2H-NbSe2 in P63/mmc by optB88-vdW => average volume per atom 22.8 A^3/atom [measured: volume 21.44 Å³/atom (diffraction)]
trigonal ordered Sr0.5Ca0.5AgP in P-3m1 by TM (remark: doubtful: the gap is so narrow that the bands may be inverted) => conduction-band effective mass 0.38 m_e
cubic CaAl2La in Fm-3m by LDA (VWN) => DOS near EF (about ±0.2 eV) 0.750 states/eV per atom, avg. Fermi velocity vF 4.270 10⁵ m/s
Ti3Mo2Pt in P4/mmm by optPBE-vdW => average volume per atom 15.9 A^3/atom